Computed values

r2SCAN meta-GGA predicts that NiAu2Sn4 (space group R-3m) has a density of 10.02 g/cc, a mean nearest-neighbour distance of 2.675 angstrom, a lattice parameter a of 4.369 angstrom, a c-axis length of 27.90 angstrom and a mean distance between the nickel site and the 8 closest atoms of 2.686 angstrom.
r2SCAN meta-GGA predicts that orthorhombic tantalum oxytribromide (space group Aem2) has a computed energy gap of 2.58 eV.
r2SCAN meta-GGA predicts that Zn4SSe2Te (space group Pmm2) (at 1 GPa) has a computed energy gap of 1.62 eV.
r2SCAN meta-GGA predicts that stannite copper cadmium tin selenide (space group I-42m) (-3% uniaxial strain along [100]) has a V/N of 24.4 Å³ per atom. As measured, unstrained Cu2CdSnSe4 (I-42m) has a volume of 24.26 Å³/atom (diffraction).